DFT results

## CuHg2AlSe4 [I-42m, tetragonal]
DFT (LDA) results
volume: 24.1 Å^3/atom

## Zr2AlN [R-3m, rhombohedral]
MS0 results
volume: 16.4 Å^3/atom

## KRbAg2O4 [Amm2]
DFT-r2SCAN results
volume: 20.0 Å^3/atom

## ordered Mg0.8Zn0.2S0.4Se0.6 [Imm2, orthorhombic], (001) in-plane biaxial strain of +1.5%
DFT-PBEsol results
volume: 24.1 Å^3/atom

## ordered Pb2MgS1.5Se1.5 [C2/m, monoclinic]
DFT-r2SCAN results
volume: 25.2 Å^3/atom

## ScIrGa2 [Cmcm], at 4.5 GPa
PET-OMat-S (machine-learned potential) results
volume: 16.5 Å^3/atom

## SiGe [Imm2], at 1.5 GPa
DFT-PBEsol results
volume: 22.1 Å^3/atom

## KLiCdO2 [P3m1, trigonal]
MACE-MPA-0 (machine-learned potential) results
volume: 15.2 Å^3/atom

## Co2Ni3Ag [P4/mmm, tetragonal]
EAM (force field) results
volume: 12.2 Å^3/atom

## Cu2CaGeTe4 [I-42m, tetragonal], (100) in-plane biaxial strain of -1.6%
DFT-HSE06 results
volume: 30.3 Å^3/atom

## Al [I4/mmm, tetragonal]
DFT-r2SCAN results
volume: 16.3 Å^3/atom
lab value: Al (Fm-3m): volume 16.60 Å³/atom (diffraction)

## ordered In0.8Al0.2P0.8As0.2 [Imm2, orthorhombic]
DFT-r2SCAN results
volume: 25.1 Å^3/atom